Sc2HfTe4 (Cmmm); DFT (r2SCAN); unit cell dimension a: 8.387 Å; b lattice parameter: 11.55 Å; cell length c: 4.062 Å; D_calc: 6.574 g/cm3; average distance from each atom to its closest neighbor: 2.901 Å
Cd2Zn3S3Se2 (Imm2), +3% biaxial strain in the (010) plane, other dimensions held; DFT-LDA; theoretical bandgap energy: 0.8 eV
MgCdS2 (R3m), -0.5% uniaxial strain along [0001]; PET-OMat-S+D3(BJ) (machine-learned potential); V/N: 24 Å^3/atom
Ti2SSeTe2 (P3m1); r²SCAN+rVV10; V/N: 24 Å^3/atom
Ti6NbMoC4 (R3m); HSE03+SOC; theoretical bandgap energy: 0.0 eV
BN (P-6m2), at 1.5 GPa; hybrid DFT (HSE06); theoretical minimum direct energy gap: 5.777 eV [lab value: BN (hexagonal (h-BN), P63/mmc): smallest direct gap 6.4 eV (film, 300 K, photocurrent spectroscopy)]
clinopyroxene MgGeO3 (C2/c); DFT-LDA (remark: doubtful: it includes the strain energy of another functional's geometry); E_form: -2.4 eV atom⁻¹ [lab value: MgGeO3 (phase not stated): formation enthalpy -1208.3 kJ/mol (298 K)]
PtZrSe3Te (P3m1); rVV10; V/N: 25 Å^3/atom
Al4Sb3As (R-3m); HSEsol; lowest zone-centre optic mode frequency (negative when imaginary): 48.94 cm^-1
SnSi2 (I41/amd), -0.75% biaxial strain in the (001) plane; DFT (r2SCAN) (remark: without LO-TO splitting); maximum zone-center phonon frequency (no LO-TO splitting): 445 cm^-1
delta-Pd2Al3 (P-3m1), at 4.5 GPa; TM; V/N: 15 Å^3/atom
In5N2PSb2 (Imm2); DFT (PBEsol); bulk modulus: 57 GPa
PtAl7 (P-1); PET-OMAD-S (machine-learned potential) (remark: without LO-TO splitting); maximum zone-center phonon frequency (no LO-TO splitting): 371 cm^-1
SrPbAlNbO6 (F-43m); SevenNet-l3i5 (machine-learned potential); bulk modulus: 167 GPa
ZrMo2O8 (Pmn21), +0.8% biaxial strain in the (001) plane; B1WC; theoretical minimum direct energy gap: 4.719 eV
ScInGa2N4 (C2/m); DFT (r2SCAN); avg. NN distance at the Ga site (6 neighbors): 2.155 Å
MgZnSi (F-43m), on the lattice of MgZnGa; hybrid DFT (HSE06); lowest zone-centre optic mode frequency (negative when imaginary): 202.0 cm^-1
MnCo3Ga4 (P4/mmm), +3% uniaxial strain along [001]; HISS; theoretical bandgap energy: 0.0 eV
CaPd2Sb (R-3m); DFT (PBEsol); lowest zone-centre optic mode frequency (negative when imaginary): 49.62 cm^-1; phonon contribution to the basal-plane electrical resistivity at 300 K: 21.05 μΩ-cm; ρc (phonon-limited, 300 K): 94.68 μΩ-cm; λ: 0.680; electron MFP at 300 K: 5.072 nm
Sc2GeTe (P63/mmc); PET-OMat-S (machine-learned potential); lowest zone-centre optic mode frequency (negative when imaginary): 74.33 cm^-1
Pd2Te2SeS (Pm); PET-OMat-S (machine-learned potential); E_form: -0.3 eV atom⁻¹
Tl3InH4S4 (P1); r²SCAN+D3(BJ); highest Γ-point phonon frequency of the simulation cell: 4350 cm^-1
CaMgAg2Zn (F222); DFT (r2SCAN); density of states within about 0.4 eV of the Fermi energy: 0.437 states/eV per atom; highest Γ-point phonon frequency of the simulation cell: 236.1 cm^-1
HfTiIr2Cu2Ga2 (P-4m2); DFT (PBEsol) (remark: without LO-TO splitting); maximum zone-center phonon frequency (no LO-TO splitting): 268 cm^-1